First-principles data

| Formula | Space group | Case | Functional | Remark | top zone-centre optical mode [cm-1] | lab value |
|---|---|---|---|---|---|---|
| HgPbSn2Te4 | P2/m, #10 | - | PET-OMAD-S (machine-learned potential) | without LO-TO splitting | 118 | - |
| SrGaAlS4 | P4/nbm, #125 | - | PBEsol | without LO-TO splitting | 479 | - |
| K3H2F | Immm, #71 | pressurized to 4.5 GPa | SG4 | without LO-TO splitting | 816 | - |
| Ti2WCu | P4/mmm, #123 | - | PBEsol | without LO-TO splitting | 302 | - |
| ordered ZnS0.75Te0.25 | R3m, #160 | -3% [0001] uniaxial strain | r2SCAN | without LO-TO splitting | 347 | - |
| HgZnSSe | R3m, #160 | biaxial ε∥ = -1.5%, (0001) plane | optPBE-vdW | without LO-TO splitting | 276 | - |
| Sb2Se2Te | R-3m, #166 | -1% [11-20] uniaxial strain | rVV10 | without LO-TO splitting | 180 | - |
| GdAuF6 | R-3, #148 | - | r2SCAN | doubtful: it relaxed to a cell whose proportions differ from the given one's by over 8%; without LO-TO splitting | 540 | - |
| Mn2FePb | P4/mmm, #123 | - | PBEsol | without LO-TO splitting | 258 | - |
| Ta5V | Cmmm, #65 | - | PBEsol | without LO-TO splitting | 217 | - |
| β-elemental tin | I41/amd, #141 | -3.6% [100] uniaxial strain, lateral dimensions fixed | HSE12s | without LO-TO splitting | 143 | unstrained Sn (β-Sn, I41/amd): highest zone-centre phonon = 132.5 cm⁻¹ (Γ5 mode, neutron scattering) |
| Sc4GaAs5 | Imm2, #44 | - | PET-OMat-S (machine-learned potential) | without LO-TO splitting | 273 | - |
| L12 Pd3Sn | Pm-3m | +1.5% biaxial strain in the (111) plane, other dimensions held | PET-OMAD-S (machine-learned potential) | without LO-TO splitting | 190 | - |
| Ti4CuZn | P4/mmm, #123 | - | PBEsol | without LO-TO splitting | 288 | - |
| Zr2TaSi2 | P4/mbm, #127 | - | PET-OMat-S (machine-learned potential) | without LO-TO splitting | 429 | - |
| SrPt2In2 | I4/mmm, #139 | - | HSEsol | without LO-TO splitting | 168 | - |
| BaHBrCl | Pm, #6 | pressurized to 4 GPa | HISS+SOC | without LO-TO splitting | 4471 | - |
| KRbO | P4/nmm | - | HSE06 | without LO-TO splitting | 351 | - |
| TiSe2 (titanium(IV) selenide) | Fd-3m, #227 | - | HSE06 | without LO-TO splitting | 320 | - |
| Ga2GeSb2Te7 | P-3m1, #164 | - | rVV10 | without LO-TO splitting | 165 | - |
| HfZrAg2Cu2Al2 | P-4m2 | - | PET-OMAD-S (machine-learned potential) | without LO-TO splitting | 262 | - |
| Zr2SiAsTe2 | P-4m2, #115 | biaxial ε∥ = +0.75%, (001) plane | r²SCAN+D3(BJ) | without LO-TO splitting | 344 | - |
| TiNi4Cu | F-43m, #216 | cell parameters taken from ScNi4Cu | HISS | without LO-TO splitting | 401 | - |
| stannite CZGSe | I-42m, #121 | applied [001]–[100] shear of +5.4% | r2SCAN | without LO-TO splitting | 267 | - |
| Ti5Al2 | C2/m, #12 | pressurized to 3 GPa | PET-OMAD-S (machine-learned potential) | without LO-TO splitting | 331 | - |
| ZrPd2In | Fm-3m | - | PBEsol | without LO-TO splitting | 168 | - |
| ZrSn3S5Se3 | R3m, #160 | - | PBEsol | without LO-TO splitting | 321 | - |
| beta-germanium(IV) nitride | P63/m, #176 | pressurized to 5 GPa | PBEsol | without LO-TO splitting | 919 | Ge3N4 (Fd-3m) at ambient pressure: highest zone-centre phonon = 856 cm⁻¹ (powder, Raman spectroscopy) |
| MgZrN2 | R-3m | at 5 GPa | PBEsol | without LO-TO splitting | 643 | - |
| h-BN | P63/mmc | - | rVV10 | without LO-TO splitting | 1325 | highest zone-centre phonon = 1366 cm⁻¹ (hexagonal, AA' stacking, Raman spectroscopy) |
| K3Ta2SbO9 | P-3m1, #164 | - | r²SCAN+D3(BJ)-ATM | without LO-TO splitting | 914 | - |
| chalcopyrite zinc silicon diarsenide | - | pressurized to 2 GPa | PBEsol | without LO-TO splitting | 401 | - |